With r2SCAN, we obtain for Cr7Ge (P4/nmm) a magnetic moment per atom of 0.25 Bohr magnetons per atom.
With r2SCAN, we obtain for In5C3 (P-3m1) a mean atomic volume of 18.9 Å³/atom.
Calculations on Sr3Cu2ZnSc3F18 (P-1) (treated as non-magnetic) with r2SCAN yield a density of 4.35 g/cc, a cohesion energy of 5.19 eV/atom and a density of states at the Fermi level of 0.021 per eV per atom.
With the learned potential PET-MAD, at its own relaxed structure and not DFT's, we obtain for SrSO4 (P21/m) a mean atomic volume of the MLFF-optimized structure of 12.96 Å³/atom, an E_f (MLIP energies, MLIP-relaxed geometries) of -2.394 eV/atom and a ML-potential decomposition energy (negative if stable, all structures relaxed with the same potential) of 38 meV per atom. In experiments on SrSO4 (Pnma), the volume is 12.79 Å³/atom (diffraction) and the formation enthalpy is -1444.7 kJ/mol (298 K).